DFT results

With linear response in r2SCAN, we obtain for ScZr2 (R-3m) (spin-orbit: if heavy) a λ of 0.99.

Calculations on AlB₂ (P6/mmm) (spin-orbit: if heavy) with linear response in r2SCAN yield a λ of 0.47.

With linear response in r2SCAN, we obtain for Sc₂Si₃ (Fdd2) a λ of 0.36.

Calculations on Nb₃As₂Te₂ (P-3m1) with linear response in r2SCAN yield a λ of 0.81.

Calculations on LiPd₄O₅ (P2/m) with linear response in PBEsol yield a λ of 0.06.

Calculations on La₄As₃ (I4/mmm) with linear response in r2SCAN yield a λ of 0.51.

Calculations on Li₃Pd₂CuH₉ (P-3m1) with linear response in PBEsol yield a λ of 0.62.

With linear response in r2SCAN, we obtain for HoYRu₂B₄ (Pmc2₁) a λ of 1.15.

With linear response in r2SCAN, we obtain for Ti₂NbC₂N (Immm) (spin-orbit: if heavy) a λ of 0.50.

With linear response in r2SCAN, we obtain for Y₆Al₂N (Fm-3m) a λ of 0.69.

With linear response in r2SCAN, we obtain for Mg₂BC (R3m) (spin-orbit: if heavy) a λ of 0.56.

Calculations on ScS (P-6m2) (spin-orbit: if heavy) with linear response in r2SCAN yield a λ of 0.53. Experimentally, ScS (rocksalt, Fm-3m) has an electron–phonon coupling constant of 0.61 (ceramic, by McMillan's formula, specific heat with McMillan formula).

With linear response in r2SCAN, we obtain for La2CuSi3 (P-6m2) (spin-orbit: if heavy) a λ of 0.47.

Calculations on Ca4ZnSi7 (Fmm2) with linear response in r2SCAN yield a λ of 0.99.

With linear response in r2SCAN, we obtain for ZrNb₅C₅ (C2/m) a λ of 0.48.

Calculations on Sc₂Hf₅N₇ (I4/mmm) with linear response in r2SCAN yield a λ of 0.71.